Ba₂GaSn₆ intermetallic in Fm3̄m / r2SCAN / zz component of the Ba electric-field-gradient tensor in its principal axis system: 0.00 ×10²¹ V/m² / zz component of the Ga electric-field-gradient tensor in its principal axis system: 0.00 ×10²¹ V/m² / zz component of the Sn electric-field-gradient tensor in its principal axis system: 3.29 ×10²¹ V/m² / (V_xx − V_yy)/V_zz at the Sn site: 0.00
strontium hafnium vanadium oxide Sr₃Hf₂VO₉ in C2/m / r2SCAN+U / total magnetic moment per atom: 0.00 μ_B/atom
C₁₆H₂₁N₃ in Cc / r2SCAN+rVV10 / density of states effective mass for electrons: 4.9 m_0 / effective conduction band density of states (300 K): 2.7e+20 cm^-3 / spacing of the two lowest CBs: 0.00 eV / effective hole mass for density of states calculations: 21 m_0 / effective density of states for holes at T = 300 K: 2.3e+21 cm^-3 / energy spacing of the two uppermost valence bands: 0.00 eV
lanthanum gallium germanide LaGa₂Ge in P4/mmm / r2SCAN / density of states at the Fermi level: 0.46 per eV per atom
Ba3Mn2WO9 in P-3m1 / HSE06 / computed band gap in one spin channel: 3.98 eV
iridium zinc silicide IrZn₂Si in P6₃/mmc / r2SCAN / mean Ir Bader volume: 23.1 Å3 / mean Zn Bader volume: 12.3 Å3 / mean Si Bader volume: 11.1 Å3
Ba₆RhAu₃ intermetallic in P2₁/c / r2SCAN / mean Ba Bader volume: 35.4 Å3 / mean Rh Bader volume: 40.5 Å3 / mean Au Bader volume: 48.0 Å3
Co₄Al intermetallic in I4/m / r2SCAN / bulk modulus B: 183 GPa
CoInGa₂ intermetallic in Cmcm / r2SCAN / interband ε_2 at 3 eV: 32 / interband ε_2 at 5 eV: 7.8
Ta3Ir5 in Cmmm, 193Ir Mössbauer spectrum / r2SCAN / ⟨δ⟩ relative to Ir metal: 0.59 mm/s
calcium platinum silicide Ca₃Pt₇Si₄ in C2/m / r2SCAN / ρλ along the worst axis: 29.4 ×10⁻¹⁶ Ω m²
BaPd2PtIn4 in R-3m / r2SCAN / interband ε_2 at 3 eV: 8.5 / interband ε_2 at 5 eV: 5.4
Sc3Ir2 in P-3m1 / r2SCAN / bulk modulus B: 127 GPa
ytterbium cadmium germanide YbCdGe in P6̄2m / r2SCAN / 400–700 nm absorption cross section per volume of a sphere in water in the small-particle limit: 10 μm²/μm³ / 700–1350 nm absorption cross section per volume of a sphere in water in the small-particle limit: 3.7 μm²/μm³
manganese iron zinc carbide Mn₂FeZnC in P4/mmm / r2SCAN / maximum sphere-projected spin moment: 2.96 μB
TaPtCu in Imm2 / r2SCAN / Ta 5d electron count per atom (filled states): 4.1 / Ta 5d-band center vs. E_F (occupied states): -3.12 eV / Pt 5d electron count per atom (filled states): 8.9 / Pt 5d-band center vs. E_F (occupied states): -4.45 eV / Cu 3d electron count per atom (filled states): 9.7 / Cu 3d-band center vs. E_F (occupied states): -3.54 eV
Mg2SnCl6 in P-31m / r2SCAN+rVV10 shifted to the HSE06 gap / absorption threshold for vertical transitions at α = 1 μm⁻¹: 4.47 eV / computed onset–gap separation (E_onset − E_gap): 0.04 eV / absorption threshold for vertical transitions at α = 10 μm⁻¹: 4.58 eV / absorption coefficient at 589 nm from direct transitions: 0.00 per μm / maximum theoretical PV efficiency for a 0.5-micrometer-thick absorber (direct absorption only): 0.0 %
Rh2Ga3 in P-3m1 / r2SCAN / avg. Bader charge (Rh): -0.82 e / avg. Bader charge (Ga): 0.54 e
SrGaSn in P3m1 / r2SCAN / Sn 5p electron count per atom (filled states): 3.2 / Sn 5p-band center vs. E_F (occupied states): -2.66 eV
C₂₈H₃₄CdN₆O₁₀ in P1̄ / HSE06 / computed minimum direct band gap: 4.47 eV / computed band gap including spin-orbit coupling: 4.46 eV
cadmium zinc oxide Cd₄ZnO₅ in I4 / r2SCAN / r2SCAN E_g w/o SOC: 0.21 eV; vs measured: Cd0.8Zn0.2O (alloy, Fm-3m): optical gap 2.52 eV (film, Optical gap)
Fr1 I1 O6 Pd1 in P312 / r2SCAN / zz component of the O electric-field-gradient tensor in its principal axis system: -14.7 ×10²¹ V/m² / (V_xx − V_yy)/V_zz at the O site: 0.68 / magnitude of the O quadrupole coupling constant: 9.07 MHz / max. NQR freq. (O): 2.53 MHz
yttrium nickel ruthenium germanide Y₂Ni₄RuGe₃ in P4̄m2 / r2SCAN / Y 4d electron count per atom (filled states): 2.1 / Y 4d-band center vs. E_F (occupied states): -2.70 eV / Ni 3d electron count per atom (filled states): 8.8 / Ni 3d-band center vs. E_F (occupied states): -2.28 eV / Ru 4d electron count per atom (filled states): 7.4 / Ru 4d-band center vs. E_F (occupied states): -2.81 eV
dimanganese trioxide in P1̄ / r2SCAN+U / Mn–O nearest-neighbor distance: 1.89 Å